formula & symmetry & case & functional & remark & result & expt. \\
\hline
TlZnCl3 & Cc & I substituting for Cl (site 2 of 3), 1 in 18 & HSE06 & doubtful: two programs disagree under PBEsol & unit-cell parameter a 8.573 Å; lattice parameter b 11.16 Å & - \\
RuSrO3 & C2221, no. 20 & - & r²SCAN & - & unit-cell parameter a 5.589 Å; lattice parameter b 9.606 Å; lattice constant c 9.355 Å & - \\
Hf24Ga6SiC17 & P31m & - & r²SCAN & - & unit-cell parameter a 5.750 Å; lattice constant c 24.56 Å & - \\
SnMg4S3Te2 & Cm, no. 8 & - & r²SCAN & - & unit-cell parameter a 6.846 Å; lattice parameter b 3.957 Å; lattice constant c 16.59 Å; calculated density 4.231 g cm⁻³; average nearest-neighbor distance 2.740 Å; average distance from S to its 6 nearest neighbors 2.733 Å & - \\
double perovskite MoYBa2O6 & - & - & r²SCAN & - & unit-cell parameter a 8.391 Å & a = 8.392 Å (297.8 K, neutron powder diffraction) \\
Al8Cu3Ru & Pm-3m, no. 221 & substitutional Zn impurity at the Cu site, 1 in 6 & r²SCAN & - & unit-cell parameter a 5.798 Å; average distance from the dopant site to its 8 nearest neighbors 2.576 Å; ΔV_atom/V_atom 1.025 % & - \\
GaLuZnSeTe3 & P1, no. 1 & - & HSE06 & - & unit-cell parameter a 5.957 Å; lattice parameter b 5.991 Å; lattice constant c 7.646 Å; calculated density 5.587 g cm⁻³; average nearest-neighbor distance 2.574 Å; average distance from Ga to its 4 nearest neighbors 2.591 Å & - \\
Mo2NbSe4Te2 & - & substitutional Cr impurity at the Mo site (next to 6 Se) in a sheet, 1 in 6 & r²SCAN & doubtful: the cells may differ in a second way, such as a distortion that only some of them made, so their differences needn't come from the stated change & unit-cell parameter a 3.375 Å; lattice parameter b 17.87 Å; separation of the outermost nuclei along the surface normal 3.908 Å; relative change in area per atom 0.006 % & - \\
BiAlS2 & C2/m, no. 12 & substitutional Pb impurity at the Al site, 1 in 8 & r²SCAN & - & unit-cell parameter a 6.173 Å; lattice parameter b 3.578 Å; lattice constant c 8.522 Å; average distance from the dopant site to its 6 nearest neighbors 2.692 Å; ΔV_atom/V_atom 3.497 % & - \\
CdO & Fm-3m & Lu substituting for Cd, 6.25% Lu & r²SCAN & - & unit-cell parameter a 4.740 Å; average distance from the dopant site to its 6 nearest neighbors 2.269 Å; ΔV_atom/V_atom 0.984 % & - \\
ReB2-type WB2 & P63/mmc, no. 194 & - & r²SCAN & - & unit-cell parameter a 2.927 Å; lattice constant c 7.727 Å & - \\
ordered Mg0.75Hg0.25S & Pmn21, no. 31 & substitutional I impurity at the S site (site 1 of 3), 1 in 16 & r²SCAN & - & unit-cell parameter a 8.219 Å; lattice parameter b 7.068 Å; lattice constant c 6.666 Å; average distance from the dopant site to its 4 nearest neighbors 3.037 Å; ΔV_atom/V_atom 3.181 % & - \\
Sn2Fe & Fmmm, no. 69 & - & r²SCAN & - & unit-cell parameter a 5.322 Å; lattice parameter b 9.298 Å; lattice constant c 9.326 Å & - \\
MgSbSe2Br & - & slab cut parallel to the (110) plane, about 11 Å thick (on the ordered crystal's own axes) & PBEsol & - & unit-cell parameter a 6.789 Å; lattice parameter b 9.929 Å; average nearest-neighbor distance 2.589 Å; separation of the outermost nuclei along the surface normal 10.60 Å & - \\
GaYO3 & C2/c, no. 15 & substitutional Cl impurity at the O site (site 1 of 3), 1 in 24 & HSE06 & - & unit-cell parameter a 10.03 Å; lattice parameter b 9.727 Å; lattice constant c 5.741 Å; d_avg (doped site to nearest atom) 2.536 Å; ΔV_atom/V_atom 2.634 % & - \\
GaZnScO4 & Imma, no. 74 & substitutional Cd impurity at the Ga site, 1 in 4 & r²SCAN & - & unit-cell parameter a 6.047 Å; lattice parameter b 6.151 Å; lattice constant c 8.592 Å; average distance from the dopant site to its 6 nearest neighbors 2.224 Å; ΔV_atom/V_atom 2.859 % & - \\
VTiCN & R3m & - & r²SCAN & - & unit-cell parameter a 2.967 Å; lattice constant c 29.06 Å & - \\
InRu4Nb3 & R-3m, no. 166 & substitutional Zr impurity at the Nb site (8-fold site), 1 in 12 & r²SCAN & - & unit-cell parameter a 4.480 Å; lattice constant c 22.03 Å; average distance from the dopant site to its 8 nearest neighbors 2.736 Å; ΔV_atom/V_atom 0.451 % & - \\
ZnSrOTe & P21, no. 4 & substitutional In impurity at the Zn site, 1 in 8 & HSE06 & - & unit-cell parameter a 4.261 Å; lattice parameter b 6.484 Å; lattice constant c 7.359 Å; average distance from the dopant site to its 2 nearest neighbors 2.255 Å; ΔV_atom/V_atom 1.961 % & - \\
Ga2InN3 & Pmn21, no. 31 & substitutional Cd impurity at the In site, 1 in 4 & r²SCAN & - & unit-cell parameter a 3.263 Å; lattice parameter b 10.06 Å; lattice constant c 4.658 Å; average distance from the dopant site to its 4 nearest neighbors 2.217 Å; ΔV_atom/V_atom 0.320 % & - \\
ZnMn4Ta & F-43m, no. 216 & - & PBEsol & - & unit-cell parameter a 6.622 Å & - \\
Mo2Ta5 & R-3m, no. 166 & substitutional Zr impurity at the Ta site (next to 4 Mo and 10 Ta), 5% Zr & r²SCAN & - & unit-cell parameter a 4.637 Å; lattice constant c 19.62 Å; average distance from the dopant site to its 14 nearest neighbors 3.039 Å; ΔV_atom/V_atom 0.885 % & - \\
CoCaTeO6 & P312, no. 149 & - & r²SCAN & - & unit-cell parameter a 5.001 Å; lattice constant c 5.066 Å & - \\
NbInO4 & P2/c, no. 13 & substitutional Lu impurity at the Nb site, 25% Lu & HSE06 & - & unit-cell parameter a 4.819 Å; lattice parameter b 5.892 Å; lattice constant c 5.290 Å; average distance from the dopant site to its 6 nearest neighbors 2.179 Å; ΔV_atom/V_atom 4.203 % & - \\
SnCu2Au & Amm2, no. 38 & substitutional Li impurity at the Cu site (site 2 of 3), 12.5% Li & r²SCAN & - & unit-cell parameter a 4.356 Å; lattice parameter b 5.910 Å; lattice constant c 9.976 Å; average distance from the dopant site to its 12 nearest neighbors 2.799 Å; ΔV_atom/V_atom 0.073 % & - \\
Ba2In5Al3 & C222 & Ga substituting for Al (5-fold site), 1 in 9 & r²SCAN & - & unit-cell parameter a 6.836 Å; lattice parameter b 6.848 Å; lattice constant c 11.75 Å; average distance from the dopant site to its 5 nearest neighbors 2.772 Å; ΔV_atom/V_atom -0.248 % & - \\
Hf3Te2 & I4/mmm & Zn substituting for Hf (10-fold site), 1 in 15 & rVV10 & - & unit-cell parameter a 3.713 Å; lattice constant c 18.43 Å; average distance from the dopant site to its 10 nearest neighbors 3.063 Å; ΔV_atom/V_atom -0.844 % & - \\
FeSi-type AlPd & - & substitutional Mg impurity at the Pd site, 25% Mg & r²SCAN & - & unit-cell parameter a 4.955 Å; average distance from the dopant site to its 13 nearest neighbors 2.850 Å; ΔV_atom/V_atom 5.696 % & - \\
Mo2Y2O7 pyrochlore & - & substitutional Ca impurity at the Y site, 1 in 8 & r²SCAN & - & unit-cell parameter a 10.27 Å; average distance from the dopant site to its 8 nearest neighbors 2.486 Å; ΔV_atom/V_atom 0.100 % & - \\
ordered Sc0.125In0.875N & C2/m, no. 12 & substitutional As impurity at the N site (site 1 of 4), 1 in 16 & r²SCAN & - & unit-cell parameter a 21.83 Å; lattice parameter b 3.341 Å; lattice constant c 5.769 Å; average distance from the dopant site to its 6 nearest neighbors 2.521 Å; ΔV_atom/V_atom 5.100 % & - \\
Ni2AuZn & P4/mmm & - & r²SCAN & - & unit-cell parameter a 3.761 Å; lattice constant c 3.629 Å; calculated density 12.29 g cm⁻³; average nearest-neighbor distance 2.613 Å; average distance from Ni to its 12 nearest neighbors 2.628 Å & - \\
ordered Ge0.125Si0.875 & P-4m2, no. 115 & substitutional P impurity at the Si site (site 3 of 8), 3.57% P & r²SCAN & - & unit-cell parameter a 3.857 Å; lattice constant c 21.82 Å; average distance from the dopant site to its 4 nearest neighbors 2.344 Å; ΔV_atom/V_atom -0.794 % & - \\